Task: estimate the PBEsol ΔSCF, scaled to measurement result for BaSrSiO4 [P212121].
Answer: E_abs(Ce³⁺, lowest 4f→5d) 3.48 eV and photon energy of Ce(III) 5d-4f luminescence 3.19 eV